compound	symmetry	system	theory	remark	result	expt.
Ti3Ru4Zn	R-3m	-	r2SCAN	-	near-Fermi-level density of states (DOS, window half-width ≈ 0.2 eV) 0.583 states/eV per atom	-
Nb2MoSe4Te2	P-6m2	-	rev-vdW-DF2	-	near-Fermi-level density of states (DOS, window half-width ≈ 0.2 eV) 0.793 states/eV per atom	-
LaAu2ZnSb	P4/nmm	-	PBEsol	doubtful	near-Fermi-level density of states (DOS, window half-width ≈ 0.2 eV) 0.358 states/eV per atom	-
RuNiF6	R-3	-	AM05	-	near-Fermi-level density of states (DOS, window half-width ≈ 0.2 eV) 0.530 states/eV per atom; electron spin polarization in an energy window around E_F -99.38 %; largest local magnetic moment (spin contribution) 1.631 Bohr magnetons	-
CaCoPtSi2	I-4m2	-	LDA	-	near-Fermi-level density of states (DOS, window half-width ≈ 0.2 eV) 0.609 states/eV per atom; electron spin polarization in an energy window around E_F 2.24 %; largest local magnetic moment (spin contribution) 0.383 Bohr magnetons	-
RbRuS2	C2/c	under an applied pressure of 3 GPa	LDA	doubtful: the average over energy may be far from the value at the Fermi level itself, and can even change the other way	near-Fermi-level density of states (DOS, window half-width ≈ 0.2 eV) 0.569 states/eV per atom	-
HfNb2Mo	Immm	-	LDA (VWN)	-	near-Fermi-level density of states (DOS, window half-width ≈ 0.2 eV) 1.123 states/eV per atom; mean magnitude of the group velocity on the Fermi surface 4.096 10⁵ m/s	-
PuSb	Fm-3m	+0.75% equibiaxial strain in (001)	HSE06	-	near-Fermi-level density of states (DOS, window half-width ≈ 0.2 eV) 0.174 states/eV per atom; electron spin polarization in an energy window around E_F 55.96 %; largest local magnetic moment (spin contribution) 4.822 Bohr magnetons	unstrained PuSb (Fm-3m): ordered moment 0.75 μB (single crystal, for Pu, neutron diffraction)
Mg2HfBiO6	R3	+1.2% equibiaxial strain in (0001)	rSCAN	-	near-Fermi-level density of states (DOS, window half-width ≈ 0.2 eV) 0.486 states/eV per atom	-
Nb2WCo4Ag	Pmmm	-	PBEsol	-	near-Fermi-level density of states (DOS, window half-width ≈ 0.2 eV) 0.914 states/eV per atom	-
CoPd	Pmma	-	vdW-DF	-	near-Fermi-level density of states (DOS, window half-width ≈ 0.2 eV) 1.101 states/eV per atom; mean magnitude of the group velocity on the Fermi surface 2.678 10⁵ m/s; electron spin polarization in an energy window around E_F -77.97 %; largest local magnetic moment (spin contribution) 1.858 Bohr magnetons	CoPd (phase not stated): ordered moment 2 μB (for Co, neutron diffraction)
NbV2P	Cmcm	(001) plane strained biaxially by -3%, remaining dimensions unchanged	optPBE-vdW	-	near-Fermi-level density of states (DOS, window half-width ≈ 0.2 eV) 0.572 states/eV per atom	-
CaLa2Ag6	P6/mmm	-2.4% [11-20] uniaxial strain, lateral dimensions fixed	HSE06	-	near-Fermi-level density of states (DOS, window half-width ≈ 0.2 eV) 0.596 states/eV per atom; energy difference ΔE with respect to the unstrained lattice 3.657 meV/atom; uniaxial stress (+ tensile, − compressive) -2.119 GPa	-
Bi2Au2Sn	P3m1	-	PBEsol+D3	-	near-Fermi-level density of states (DOS, window half-width ≈ 0.2 eV) 0.575 states/eV per atom	-
V3GaC	Cmcm	under an applied pressure of 6 GPa	rSCAN	-	near-Fermi-level density of states (DOS, window half-width ≈ 0.2 eV) 0.555 states/eV per atom	-
UNBr	P4/nmm	-	vdW-DF2	doubtful	near-Fermi-level density of states (DOS, window half-width ≈ 0.2 eV) 1.099 states/eV per atom; electron spin polarization in an energy window around E_F 100 %	-
SrFe2Se6	P-31m	-	MS0	-	near-Fermi-level density of states (DOS, window half-width ≈ 0.2 eV) 0.362 states/eV per atom; electron spin polarization in an energy window around E_F -28.40 %; largest local magnetic moment (spin contribution) 1.991 Bohr magnetons	-
ScZr2In3	Cmmm	-3.6% equibiaxial strain in (010)	PBEsol	-	near-Fermi-level density of states (DOS, window half-width ≈ 0.2 eV) 0.779 states/eV per atom; energy difference ΔE with respect to the unstrained lattice 29.25 meV/atom; average in-plane stress (σ_xx + σ_yy)/2 (tensile > 0) -6.377 GPa	-
Re3Fe	P63/mmc	-	HSE06	-	near-Fermi-level density of states (DOS, window half-width ≈ 0.2 eV) 0.515 states/eV per atom; electron spin polarization in an energy window around E_F -31.99 %	-
La2RhIn4Pb2	I4/mmm	with the lattice vectors of La2RhIn4Ge2	r2SCAN	-	near-Fermi-level density of states (DOS, window half-width ≈ 0.2 eV) 0.341 states/eV per atom; shear modulus (VRH average) 39.33 GPa; isotropic Young's modulus in the Voigt–Reuss–Hill (VRH) scheme 104.7 GPa; C11 167.7 GPa; C12 75.21 GPa; C13 63.57 GPa	-
HgInAs	C2/m	-	PBEsol	-	near-Fermi-level density of states (DOS, window half-width ≈ 0.2 eV) 0.362 states/eV per atom	-
Rh2Sn3Pb	Fmm2	-	PBEsol	-	near-Fermi-level density of states (DOS, window half-width ≈ 0.2 eV) 0.417 states/eV per atom; shear modulus (VRH average) 51.23 GPa; isotropic Young's modulus in the Voigt–Reuss–Hill (VRH) scheme 134.2 GPa; Poisson's ratio from the Hill-averaged bulk and shear moduli 0.310; longitudinal wave speed c_L in a polycrystal 4.172 km s⁻¹; isotropic aggregate V_S 2.190 km s⁻¹	-
Ge2CdBi2	I4/mmm	with the lattice vectors of Sn2CdBi2	LDA	-	near-Fermi-level density of states (DOS, window half-width ≈ 0.2 eV) 0.523 states/eV per atom	-
ZrMoCN	R3m	-	r2SCAN	-	near-Fermi-level density of states (DOS, window half-width ≈ 0.2 eV) 0.368 states/eV per atom; mean magnitude of the group velocity on the Fermi surface 5.018 10⁵ m/s	-
Ir3Te4	R-3m	(11-20) plane strained biaxially by +1.6%, remaining dimensions unchanged	r2SCAN	-	near-Fermi-level density of states (DOS, window half-width ≈ 0.2 eV) 0.897 states/eV per atom; average in-plane stress (σ_xx + σ_yy)/2 (tensile > 0) 1.592 GPa	-
Ti6ZnSn	P4/mmm	+1.5% equibiaxial strain in (001)	SOGGA	-	near-Fermi-level density of states (DOS, window half-width ≈ 0.2 eV) 1.154 states/eV per atom	-
MnGe2	C2/m	-	PBEsol	-	near-Fermi-level density of states (DOS, window half-width ≈ 0.2 eV) 0.591 states/eV per atom; electron spin polarization in an energy window around E_F -17.69 %; largest local magnetic moment (spin contribution) 0.235 Bohr magnetons	-
MgHg2SSe2	P3m1	with the lattice vectors of MgCd2SSe2	r2SCAN	-	near-Fermi-level density of states (DOS, window half-width ≈ 0.2 eV) 0.334 states/eV per atom	-
rutile VO2	P42/mnm	-	vdW-DF-cx	-	near-Fermi-level density of states (DOS, window half-width ≈ 0.2 eV) 0.504 states/eV per atom; electron spin polarization in an energy window around E_F 93.81 %; largest local magnetic moment (spin contribution) 1.011 Bohr magnetons	-
ZrMnGe	I4/mmm	uniaxial [001] strain of +2.25%	SCAN	-	near-Fermi-level density of states (DOS, window half-width ≈ 0.2 eV) 0.720 states/eV per atom; electron spin polarization in an energy window around E_F -30.89 %; largest local magnetic moment (spin contribution) 2.728 Bohr magnetons	-
NbSnS2Se2	P-3m1	+1% biaxial strain in the (0001) plane, other dimensions held	vdW-DF-cx	-	near-Fermi-level density of states (DOS, window half-width ≈ 0.2 eV) 0.397 states/eV per atom	-
FeCl2	-	2D sheet	LDA	-	near-Fermi-level density of states (DOS, window half-width ≈ 0.2 eV) 0.701 states/eV per atom; electron spin polarization in an energy window around E_F -100 %; largest local magnetic moment (spin contribution) 3.431 Bohr magnetons	-